Calculated properties

* Rh1 Sn1 Te1 [P21/c]: r2SCAN me* 0.37 m0
* CsSrCrS4 [P21/m]: r2SCAN+rVV10 μ0M 0.061 T, spin polarization ratio at the Fermi level 100 %
* 2H-VSe2 [P63/mmc]: r2SCAN+rVV10 B/G ratio 1.72, longitudinal sound velocity 3.65 km s⁻¹, transverse sound velocity 2.09 km s⁻¹, average sound velocity 2.32 km s⁻¹, θD 252 K, minimum lattice thermal conductivity κ_min 0.58 W/(m K) [measured: VSe2 (1T, charge density wave state, P-3m1): Debye temperature = 213 K (calorimetric, relaxation calorimetry)]
* Hf1 In1 Pt1 [P-62c]: r2SCAN real part of the dielectric constant at a wavelength of 633 nm 11, imaginary relative permittivity (2nk) at 633 nm 27